| Crystal | Space group | System | Method | Volume [A^3/atom] | expt. |
|---|---|---|---|---|---|
| MgZnO2 | P-6m2 | +1.6% uniaxial strain along [0001] | DFT-PBEsol | 11.3 | - |
| GeS2 | P42/nmc | - | DFT (LDA) | 20.7 | GeS2 (I-42d): volume 22.88 Å³/atom (diffraction) |
| O8 Sc1 Ta2 Y1 | #3 | +0.8% uniaxial strain along [010] | DFT-PBEsol | 12.1 | - |
| Ag2 In1 O5 V1 | #99 | - | DFT-PBE | 13.9 | - |
| Ga1 In2 P3 | #8 | -1.5% biaxial strain in the (001) plane | PET-OMAD-S (machine-learned potential) | 23.1 | - |
| Hg6 S2 Se3 Te1 | #156 | -1% biaxial strain in the (0001) plane | DFT (r2SCAN) | 29.0 | - |
| Ni3 Sn4 | #12 | - | DFT-PBEsol | 17.5 | volume 17.86 Å³/atom (diffraction) |
| ordered Sn0.125Si0.375Ge0.5 | #160 | -1.5% biaxial strain in the (0001) plane | DFT-PBE | 23.2 | - |
| Bi6 Na1 Y1 | #123 | +0.75% uniaxial strain along [001] | DFT-PBEsol | 29.0 | - |
| ordered Mg0.5Zn0.5Se | #156 | - | DFT (r2SCAN) | 24.5 | - |
| In3Sb2As | P3m1 | - | DFT-PBE | 34.2 | - |
| Na2 O1 | #194 | - | DFT (r2SCAN) | 12.7 | Na2 O1 (Fm-3m): volume 14.25 Å³/atom (diffraction) |
| TaWMo2Se8 | Pmm2 | +1.2% biaxial strain in the (010) plane | PBE+D3(BJ) | 20.5 | - |
| ordered Ga0.5Al0.5N | #156 | - | MACE-MPA-0 (machine-learned potential) | 11.2 | - |
| Ba2 Ca1 O8 V2 | #166 | - | PBE+U | 15.6 | - |
| Co4 Pd1 Pt2 Rh1 | #10 | - | MACE-MPA-0 (machine-learned potential) | 13.5 | - |